monoclinic NbAlO₄ (space group C2/m) (under uniaxial strain of +2.4% in the [100] direction) was studied in DFT-PBE, where its theoretical band-gap energy equals 3.66 eV.

lonsdaleite-type Sn (biaxial ε_∥ = -2%, (112̄0) plane) was studied in DFT-PBEsol, where its relative change in the (112̄0) interplanar spacing equals 1.481 %.

β-TeO₃ was studied in MACE-MPA-0+D3(BJ) (machine-learned potential) (remark: without LO-TO splitting), where its highest optical phonon frequency at Γ equals 771 cm-1.

orthorhombic AlGa₂In₂Sb₅ (space group C222₁) was studied in DFT-r2SCAN, where its enthalpy of formation equals -0.22 eV/atom.

Within DFT (LDA), monoclinic ZrTaS₄ (space group P2/m) is found to have a theoretical band-gap energy of 0.00 eV.

trigonal NbLiO₃ was studied in DFT-PBE, where its volume equals 10.9 Å^3/atom. As measured, it has a volume of 10.62 Å³/atom (293 K, diffraction).

Within MACE-MPA-0 (machine-learned potential), ZrPtSi (space group Pnma) (+3% biaxial strain in the (001) plane) is found to have a strain energy of 26.73 meV/atom and an average in-plane stress (σ_xx + σ_yy)/2 (tensile > 0) of 7.847 GPa.

BaNi2PAs (space group I4mm) (+0.5% biaxial strain in the (001) plane) was studied in DFT-PBEsol (remark: doubtful: the k-mesh, or the interpolation on it, may be too coarse), where its average DOS within approximately ±0.2 eV of the Fermi level equals 0.745 states/eV per atom.